DFT results

According to r2SCAN, Al1 In1 Mn1 O4 in Imma, orthorhombic has a net magnetic moment of 0.0 μB/atom.
According to rev-vdW-DF2, Al1 N3 Sc2 in I4/mmm, tetragonal (+2.4% biaxial (110) strain at constant perpendicular cell length) has a calculated band gap of 0.4 eV.
According to HSEsol, a sheet of Ge2PBr (-1% biaxial strain in its plane) has a calculated band gap of 1.5 eV.
According to r2SCAN, B1 AlN (under 3 GPa) has a calculated band gap of 5.6 eV. In the lab, AlN (P63mc) at ambient pressure shows a band gap of 6.19 eV (7 K).
According to AM05, Cu1 O6 Sc1 Sn2 in R3, rhombohedral (remark: doubtful: it includes the strain energy of another functional's geometry) has a formation energy of -1.8 eV/atom.
According to r2SCAN, MgTiO3 in P4mm (remark: without LO-TO splitting) has a highest zone-center phonon frequency of 829 cm-1. In experiments on MgTiO3 (R-3), the highest zone-centre phonon is 714 cm⁻¹ (powder, 293 K, Raman spectroscopy).
According to PBEsol, ZrTiSiGe in Pm has a volume of 16 Å³/atom.
According to PBE, Ba3 O9 W2 in R-3c, rhombohedral has a calculated smallest direct gap of 3.496 eV.